Computed values

Q: What does DFT (PBEsol) give for wurtzite InSb (No. 186) (-4.5% biaxial strain in the (0001) plane)?
A: The calculated energy band gap is 0.0 eV.
Experimentally, unstrained InSb (F-43m) has a band gap of 0.16 eV.

Task: estimate the DFT (PBEsol) result for CuIn2 intermetallic (No. 123).
Answer: calculated energy band gap 0.0 eV

Q: What does HSE12s give for TaNbAl (I4mm)?
A: The calculated energy band gap is 0.0 eV.

Task: estimate the HSE06 hybrid DFT result for the tin selenide SnSe (No. 166) (on the lattice of GeSe).
Answer: calculated energy band gap 0.0 eV
Experimentally, unstrained SnSe (Pnma) has a band gap of 0.9 eV (indirect).

Task: estimate the HSE06+D3(BJ) result for Al3Ga3TeSe2S3 (No. 157) (+2% biaxial strain in the (0001) plane).
Answer: calculated energy band gap 1.8 eV

Q: What does TM give for VFeRhPt intermetallic (No. 47) (+1% uniaxial strain along [001]) (remark: doubtful)?
A: The calculated energy band gap is 0.0 eV.

Task: estimate the HSE06 hybrid DFT result for Ti3Sn intermetallic (No. 59) (on the lattice of Ti3Al).
Answer: calculated energy band gap 0.0 eV

Task: estimate the HSE06 hybrid DFT result for Ga3In3NAs5 (No. 25).
Answer: calculated energy band gap 0.0 eV

Q: What does HSE12s give for the tantalum niobium carbide TaNb2C2 (No. 12)?
A: The calculated energy band gap is 0.0 eV.

Q: What does LC-ωPBE+SOC give for the indium oxide In2O3 (No. 194)?
A: The calculated energy band gap is 7.6 eV.
Measurements on In2O3 (Ia-3) find a band gap of 2.8 eV (indirect).

Task: estimate the HSE06 hybrid DFT result for the cadmium lead sulfide CdPb4S5 (No. 71) (on the lattice of MgPb4S5).
Answer: calculated energy band gap 0.9 eV

Q: What does HSE06 hybrid DFT give for Ga6PAs3Sb2 (No. 115) (on the lattice of In6PAs3Sb2)?
A: The calculated energy band gap is 0.0 eV.